Calculated properties

At the DFT-r2SCAN level, Rh$_3$Fe (space group Pm$\bar{3}$m) shows a maximum local magnetic moment of 3.36 μB, a J$_s$ of 0.00 T, an absolute value of the spin polarization at E$_F$ of 0.00 % and an energy advantage of parallel spin alignment over the best alternative arrangement of -17 meV per magnetic atom.
Measurements on TiTbSi (P4/nmm) find an ordered moment of 8.5 μB (for Tb, give or take 0.3, at 2 K, by neutron diffraction, on a powder). According to DFT-r2SCAN, TiTbSi (space group P4/nmm) (remark: 4f moments left out) has a maximum local magnetic moment of 0.69 μB, a J$_s$ of 0.08 T, an absolute value of the spin polarization at E$_F$ of 28 % and an energy advantage of parallel spin alignment over the best alternative arrangement of 42 meV per magnetic atom.
According to DFT-r2SCAN, Au$_2$Co$_7$Y$_3$ (space group Pmma) (remark: the magnetic order is undecided) has a maximum local magnetic moment of 1.86 μB, a J$_s$ of 0.65 T, an absolute value of the spin polarization at E$_F$ of 45 % and an energy advantage of parallel spin alignment over the best alternative arrangement of 1 meV per magnetic atom.
At the DFT-r2SCAN level, Zr$_{15}$CrO$_7$N$_{17}$ (space group P1) (remark: the magnetic order is undecided) shows a maximum local magnetic moment of 0.91 μB, a J$_s$ of 0.02 T and an energy advantage of parallel spin alignment over the best alternative arrangement of 0.0 meV per magnetic atom.
According to DFT-PBEsol, Fe$_3$Mn$_2$Sb$_4$ (space group P4$_2$/m) (remark: the magnetic order is undecided) has a maximum local magnetic moment of 2.45 μB, a J$_s$ of 0.66 T, an absolute value of the spin polarization at E$_F$ of 0.00 % and an energy advantage of parallel spin alignment over the best alternative arrangement of 0.0 meV per magnetic atom.
According to DFT-PBEsol, Au$_2$CuTi$_3$ (space group Pmma) (remark: the magnetic order is undecided) has a maximum local magnetic moment of 0.55 μB, a J$_s$ of 0.00 T, an absolute value of the spin polarization at E$_F$ of 0.00 % and an energy advantage of parallel spin alignment over the best alternative arrangement of -3 meV per magnetic atom.
At the r2SCAN+U level, Ca10FeMo9O40 (space group I-4) (remark: the magnetic order is undecided) shows a maximum local magnetic moment of 1.48 μB, a J$_s$ of 0.03 T and an energy advantage of parallel spin alignment over the best alternative arrangement of 0.0 meV per magnetic atom.
According to r2SCAN+U+rVV10, Cr9Si2O15(CH3)2(BO3) (space group P-3) has a maximum local magnetic moment of 2.40 μB, a J$_s$ of 0.00 T and an energy advantage of parallel spin alignment over the best alternative arrangement of -90 meV per magnetic atom.
At the r2SCAN+U level, Ac4FeGa3O12 (space group R-3c) shows a maximum local magnetic moment of 3.98 μB, a J$_s$ of 0.00 T and an energy advantage of parallel spin alignment over the best alternative arrangement of -2 meV per magnetic atom.
At the r2SCAN+U level, MnCaF$_4$ (space group P4/mmm) shows a maximum local magnetic moment of 4.43 μB, a J$_s$ of 0.00 T and an energy advantage of parallel spin alignment over the best alternative arrangement of -5 meV per magnetic atom.
At the r2SCANh level, KBa11Mn23BP24 (space group Cm) (remark: the magnetic order is undecided) shows a maximum local magnetic moment of 4.01 μB and a J$_s$ of 0.04 T.
According to r2SCAN+rVV10, MnVP (space group P4/nmm) has a maximum local magnetic moment of 2.07 μB, a J$_s$ of 0.00 T and an absolute value of the spin polarization at E$_F$ of 0.00 %.
At the r2SCANh level, Mn$_3$Mg$_{10}$O$_{16}$ (space group C2/m) shows a maximum local magnetic moment of 2.59 μB, a J$_s$ of 0.00 T and an energy advantage of parallel spin alignment over the best alternative arrangement of -2 meV per magnetic atom.
According to DFT-r2SCAN, Pt$_5$Co$_4$ (space group I4/mmm) has a maximum local magnetic moment of 2.19 μB, a J$_s$ of 0.96 T, an absolute value of the spin polarization at E$_F$ of 47 % and an energy advantage of parallel spin alignment over the best alternative arrangement of 96 meV per magnetic atom.
Experimentally, Mn (I-43m) has an ordered moment of 0.5 μB (α (A12), for Mn, 24g1 site). According to DFT-r2SCAN, Mn (space group I$\bar{4}$3m) has a maximum local magnetic moment of 3.93 μB, a J$_s$ of 0.30 T and an absolute value of the spin polarization at E$_F$ of 14 %.
According to DFT-r2SCAN, FeRhSn (space group F-43m) has a maximum local magnetic moment of 3.20 μB, a J$_s$ of 0.64 T, an absolute value of the spin polarization at E$_F$ of 47 % and an energy advantage of parallel spin alignment over the best alternative arrangement of 131 meV per magnetic atom.
According to r2SCAN+U, Cu$_{31}$DyO$_{48}$ (space group R3) (remark: 4f moments left out) has a maximum local magnetic moment of 0.90 μB and a J$_s$ of 0.03 T.
According to DFT-r2SCAN, YMnTi2O6 (space group P42/nmc) (remark: the magnetic order is undecided) has a maximum local magnetic moment of 4.04 μB, a J$_s$ of 0.11 T, an absolute value of the spin polarization at E$_F$ of 96 % and an energy advantage of parallel spin alignment over the best alternative arrangement of -4 meV per magnetic atom.
At the DFT-r2SCAN level, CoRu7 (space group P-6m2) shows a maximum local magnetic moment of 1.44 μB, a J$_s$ of 0.00 T, an absolute value of the spin polarization at E$_F$ of 0.00 % and an energy advantage of parallel spin alignment over the best alternative arrangement of -39 meV per magnetic atom.
According to DFT-r2SCAN, Ti5Ga4 (space group P63/mcm) (remark: the magnetic order is undecided) has a maximum local magnetic moment of 0.65 μB, a J$_s$ of 0.20 T, an absolute value of the spin polarization at E$_F$ of 0.00 % and an energy advantage of parallel spin alignment over the best alternative arrangement of 1 meV per magnetic atom.
According to DFT-r2SCAN, Mn$_4$Pr$_3$PbO$_{12}$ (space group Pm) (remark: 4f moments left out) has a maximum local magnetic moment of 3.22 μB, a J$_s$ of 0.75 T, an absolute value of the spin polarization at E$_F$ of 100 % and an energy advantage of parallel spin alignment over the best alternative arrangement of 75 meV per magnetic atom.
According to DFT-r2SCAN, V$_{17}$S$_{32}$ (space group R3m) has a maximum local magnetic moment of 2.00 μB, a J$_s$ of 0.12 T and an energy advantage of parallel spin alignment over the best alternative arrangement of -5 meV per magnetic atom.
Experiment gives CuNi0.5Mn1.5O4 (alloy, spinel) a saturation moment per atom of 0.45 μB (4.2 K). According to r2SCAN+U, Mn$_3$NiCu$_2$O$_8$ (space group C2/m) has a maximum local magnetic moment of 2.79 μB, a J$_s$ of 0.49 T and an energy advantage of parallel spin alignment over the best alternative arrangement of -16 meV per magnetic atom.
According to DFT-r2SCAN, Al$_4$Ni$_{14}$Co$_{26}$PrLiB$_{12}$ (space group R3m) (remark: 4f moments left out) has a maximum local magnetic moment of 1.61 μB, an absolute value of the spin polarization at E$_F$ of 34 % and an energy advantage of parallel spin alignment over the best alternative arrangement of 28 meV per magnetic atom.